{"formula": "rhombohedral sulphur", "xc": "PBE0", "remark": "it relaxed far from the starting structure", "volume [Å³ per atom]": 32.9, "lab value": "volume = 23.56 Å³/atom (183 K, diffraction)"}